{"compound": "rhombohedral InAl2P3", "space_group": "R3", "system": "Pb(Al) center (site 1 of 2), 1 of 16 replaced", "method": "DFT (r2SCAN)", "substitution energy [eV]": 2.79}
{"compound": "MgCoCrS4", "space_group": "Imma", "system": "Nb substituting for Cr, 1 in 4", "method": "r²SCAN+rVV10", "remark": "doubtful: the moment doesn't fit the electron count, so bands are partly filled on this k-mesh", "net spin moment of the cell [μB]": 10.78, "largest spin moment on one atom [μB]": 2.857}
{"compound": "monoclinic Be3SeS2", "space_group": "C2/m", "method": "sX-LDA", "remark": "doubtful", "electron effective mass [m_e]": 0.49}
{"compound": "SnTaNbO6", "space_group": "Cm", "system": "(010) surface, 5.8 Å film", "method": "hybrid DFT (HSE06)", "theoretical band gap [eV]": 3.97}
{"compound": "rhombohedral La2PtAl6Si4", "space_group": "R-3m", "method": "DFT-PBEsol", "volume [Å³/atom]": 20.3}
{"compound": "cubic barium stannate", "space_group": "Pm-3m", "system": "Ru(Sn) center, 1 of 8 replaced", "method": "DFT-PBEsol", "net spin moment of the cell [μB]": 2.074, "largest spin moment on one atom [μB]": 1.214}
{"compound": "tetragonal Ti3WCo2", "space_group": "P4/mmm", "system": "neutral Vac(Co) center, supercell size: 24 atoms, reference: pure elements", "method": "DFT-PBEsol", "formation energy [eV]": 1.92}
{"compound": "rhombohedral Ca4IrO6", "space_group": "R-3c", "method": "DFT (LDA)", "largest spin moment on one atom [μB]": 0.545, "expt.": "ordered moment = 0.42 μB (for Ir, 4 K, neutron powder diffraction)"}